[MACE-MPA-0+D3(BJ) (machine-learned potential)] CaSe2O5 [C2/c, No. 15]: B0 = 34 GPa
[PET-OMat-S (machine-learned potential)] ZnB2GeN4 [I-42m]: B0 = 245 GPa
[MACE-MPA-0 (machine-learned potential)] VCo2 [Fd-3m]: B0 = 168 GPa
[r2SCAN+D3(BJ)] InSe [P63mc]: B0 = 27 GPa [expt.: InSe (3-layer polytype, R3m): bulk modulus = 35 GPa (ultrasonic measurement)]
[SevenNet-l3i5 (machine-learned potential)] Mn4Fe2PbSn [P-4m2, No. 115] (remark: not the ground state; doubtful: it relaxed to a cell whose proportions differ from the given one's by over 8%): B0 = 105 GPa
[PET-OMAD-S+D3(BJ) (machine-learned potential)] Ag2ZnGeSSe3 [Cm]: B0 = 66 GPa
[PET-OMAD-S (machine-learned potential)] NbMo15 [Pm-3m, No. 221]: B0 = 252 GPa
[r2SCAN+rVV10] Zr2TiS6 [P-31m, No. 162]: B0 = 40 GPa
[PET-OMAD-S (machine-learned potential)] BeMg3S4 [I-42m], on the lattice of BeCd3S4: B0 = 49 GPa
[DFT (LDA)] Pb2HgS2Br2 [C2/m] (remark: doubtful: it relaxed to a cell whose proportions differ from the given one's by over 8%): B0 = 38 GPa
[DFT-r2SCAN] Ti2ZrCo3 [P4/mmm]: B0 = 180 GPa
[BEEF-vdW] V7Cu [Im-3m, No. 229]: B0 = 179 GPa
[PET-MAD-S 1.6 (machine-learned potential)] Ti2Nb2Cu3 [P3m1, No. 156]: B0 = 148 GPa
[PET-OMat-S (machine-learned potential)] Nb6Pd3Au [Amm2]: B0 = 171 GPa
[DFT-r2SCAN] Cr3Si-type V3Pt: B0 = 236 GPa
[SevenNet-0 (machine-learned potential)] ZrNiZnSi2 [I-4m2, No. 119]: B0 = 165 GPa